Simulation summary

[r2SCAN] Rb2PdSi5S12 (space group P4/n): average volume per atom = 28.6 Å^3/atom
[r2SCAN] Pt8Sr2As(010) surface (space group Amm2), another cut: vacuum work function = 5.05 eV
[r2SCAN] Al2Fe3B2 (space group Cmmm): G = 123 GPa, Young modulus = 299 GPa
[r2SCAN] nickeline (nickel monoarsenide), (11-20)-oriented surface, no spin: surface energy σ = 0.93 J m⁻²
[r2SCAN] LiRhAl2 (space group R-3m), (11-20) surface: surface energy σ = 1.29 J m⁻²
[r2SCAN+rVV10] trirhenium nonachloride (space group P21/m): average volume per atom = 25.2 Å^3/atom [lab value: ReCl3 (R-3m): volume 26.13 Å³/atom (diffraction)]
[r2SCAN+rVV10] Cs7SiAs7S15 (space group P1): total magnetic moment per atom = 0.00 μB/atom
[HSE06] Al2AsS (space group P-3m1): calculated band gap = 1.55 eV
[HSE06] BiTeSe (space group C2/m): calculated band gap = 0.68 eV
[HSE06] nickel orthovanadate (space group R-3m): average volume per atom = 10.6 Å^3/atom [lab value: Ni3V2O8 (Cmce): volume 10.70 Å³/atom (299 K, diffraction)]
[r2SCAN] Al16Ir19Si26 (space group I4/mmm): incompressibility = 186 GPa
[r2SCAN+rVV10] ordered KGa0.5Al0.5Te2(301) surface (space group I-42m): surface energy σ = 0.38 J m⁻²